{"compound": "GeSn2S5Se", "space_group": "No. 156", "method": "r²SCAN", "calculated smallest valence-to-conduction band gap at the same k-point [eV]": 1.071}
{"compound": "MgAg2GeSe4", "space_group": "No. 82", "system": "-0.8% uniaxial strain along [100]", "method": "B1WC", "calculated smallest valence-to-conduction band gap at the same k-point [eV]": 1.525, "E(ε) − E(0) [meV/atom]": 0.138, "longitudinal stress in uniaxial tension (+) or compression (−) [GPa]": -0.207}
{"compound": "Li3SbSe4", "space_group": "No. 121", "system": "on the lattice of Li3SbS4", "method": "HSE06", "calculated smallest valence-to-conduction band gap at the same k-point [eV]": 2.548}
{"compound": "TlSrSCl", "space_group": "No. 160", "method": "LDA", "calculated smallest valence-to-conduction band gap at the same k-point [eV]": 2.450}
{"compound": "HfO2", "space_group": "No. 31", "experiment": "HfO2 (phase not stated): smallest direct gap = 5.9 eV", "method": "HISS+SOC", "remark": "doubtful: the k-points may have missed a band edge, or a crossing of bands", "calculated smallest valence-to-conduction band gap at the same k-point [eV]": 6.534}
{"compound": "ordered SrBr0.75Cl1.25", "space_group": "No. 6", "method": "DSH", "calculated smallest valence-to-conduction band gap at the same k-point [eV]": 8.044}
{"compound": "Sc2PbSnO6", "space_group": "R3", "method": "optB88-vdW", "calculated smallest valence-to-conduction band gap at the same k-point [eV]": 2.298}
{"compound": "MgCu2Se2", "space_group": "No. 166", "method": "TASK", "calculated smallest valence-to-conduction band gap at the same k-point [eV]": 1.493}
{"compound": "ordered Hf0.25Zr0.5Ti0.25O2", "space_group": "No. 6", "method": "HISS", "calculated smallest valence-to-conduction band gap at the same k-point [eV]": 6.136}
{"compound": "ordered Cd0.75Hg0.25S0.25Te0.75", "space_group": "No. 156", "system": "-1.5% uniaxial strain along [11-20], other dimensions held", "method": "r2SCAN+D4+SOC", "remark": "doubtful: the gap is so narrow that the bands may be crossed or inverted", "calculated smallest valence-to-conduction band gap at the same k-point [eV]": 0.016}
{"compound": "BaPtSe6", "space_group": "No. 2", "method": "GW (G0W0@HSE06)", "calculated smallest valence-to-conduction band gap at the same k-point [eV]": 2.393}
{"compound": "SiGe", "space_group": "R-3m", "system": "-1.5% biaxial strain in the (0001) plane", "method": "B1WC", "calculated smallest valence-to-conduction band gap at the same k-point [eV]": 1.450}
{"compound": "Sr2SbH", "space_group": "No. 129", "system": "on the lattice of Ca2SbH", "method": "HSE06", "calculated smallest valence-to-conduction band gap at the same k-point [eV]": 1.256}
{"compound": "GaAlN2", "space_group": "R-3m", "system": "at 1.5 GPa", "method": "TPSSh", "calculated smallest valence-to-conduction band gap at the same k-point [eV]": 3.950}
{"compound": "TlAlPAs", "space_group": "No. 8", "method": "BLYP", "calculated smallest valence-to-conduction band gap at the same k-point [eV]": 0.221}
{"compound": "MgGa2Se3Te", "space_group": "No. 1", "system": "+1.5% uniaxial strain along [010], other dimensions held", "method": "vdW-DF2", "calculated smallest valence-to-conduction band gap at the same k-point [eV]": 0.973}
{"compound": "Ga2BP3", "space_group": "No. 119", "method": "GGA-PBEsol", "calculated smallest valence-to-conduction band gap at the same k-point [eV]": 0.561}
{"compound": "TiO2-II", "space_group": "Pbcn", "experiment": "TiO2 (anatase, I41/amd): smallest direct gap = 3.98 eV (experiment quoted from earlier work)", "method": "BLYP+U", "calculated smallest valence-to-conduction band gap at the same k-point [eV]": 3.180}
{"compound": "Al2CO", "space_group": "P-4m2", "system": "+4.5% biaxial strain in the (001) plane", "method": "LDA", "calculated smallest valence-to-conduction band gap at the same k-point [eV]": 1.670}
{"compound": "KRbMgZn2Se4", "space_group": "Cm", "method": "DD-RSH-CAM+SOC", "calculated smallest valence-to-conduction band gap at the same k-point [eV]": 3.576}
{"compound": "BaMgZrSe4", "space_group": "No. 125", "system": "+0.8% biaxial strain in the (001) plane", "method": "HSE06", "calculated smallest valence-to-conduction band gap at the same k-point [eV]": 3.398, "E(ε) − E(0) [meV/atom]": 0.635, "average in-plane stress (σxx + σyy)/2 (tensile > 0) [GPa]": 0.385}
{"compound": "ordered Ga0.4Al0.6As0.6Sb0.4", "space_group": "No. 44", "system": "-1.5% biaxial strain in the (001) plane", "method": "DSH", "calculated smallest valence-to-conduction band gap at the same k-point [eV]": 1.524}
{"compound": "GeS", "space_group": "P3m1", "experiment": "GeS (Pnma): smallest direct gap = 1.7 eV (single crystal, 20 K, photoreflectance)", "method": "optB86b-vdW", "remark": "doubtful: the gap is so narrow that the bands may be crossed or inverted", "calculated smallest valence-to-conduction band gap at the same k-point [eV]": 1.360}
{"compound": "α-ZnP2", "space_group": "P43212", "system": "+2% biaxial strain in the (001) plane", "experiment": "unstrained ZnP2 (P41212): smallest direct gap = 2.46 eV (optical spectra)", "method": "HSE06", "calculated smallest valence-to-conduction band gap at the same k-point [eV]": 2.121}